{"compound": "C7H5Br2NO2", "space_group": "P-1", "system": "at a pressure of 4.5 GPa", "measured": "C7H5Br2NO2 (P-1) at ambient pressure: volume = 12.35 Å³/atom (293 K, diffraction)", "method": "rVV10", "remark": "doubtful: it relaxed to a cell whose proportions differ from the given one's by over 8%", "atomic volume [Å3/atom]": 10}
{"compound": "CrN", "space_group": "I4/mmm", "system": "uniaxial strain ∥ [100]: -3%, transverse dimensions constant", "method": "MACE-MPA-0 (machine-learned potential)", "E_strained − E_unstrained [meV/atom]": 6.131, "stress along the uniaxial loading direction (positive for tension) [GPa]": -8.676}
{"compound": "VMgO3", "space_group": "Cmcm", "system": "under biaxial strain of -2% in the (010) plane", "method": "rSCAN", "magnetic moment per atom [μB/atom]": 0.2}
{"compound": "Pb4Po3Te", "space_group": "Pm-3m", "method": "DFT-PBEsol", "E_f [eV per atom]": -0.3}
{"compound": "CuAsSe4", "space_group": "I41md", "method": "MS-B86bl", "remark": "doubtful: it includes the strain energy of another functional's geometry", "E_f [eV per atom]": 0.3}
{"compound": "WCr10", "space_group": "C2/m", "method": "PET-OMat-S (machine-learned potential)", "remark": "without LO-TO splitting", "top zone-centre optical mode [cm⁻¹]": 340}
{"compound": "C10H6Br2AgI4N2", "space_group": "P-1", "system": "at a pressure of 3 GPa", "method": "rVV10", "remark": "doubtful: it relaxed to a cell whose proportions differ from the given one's by over 8%", "DOS within ~0.4 eV of E_F [states/eV per atom]": 0.147}
{"compound": "C2H4N2Se2", "space_group": "P21/c", "method": "rVV10", "conduction-band effective mass [mₑ]": 1.10}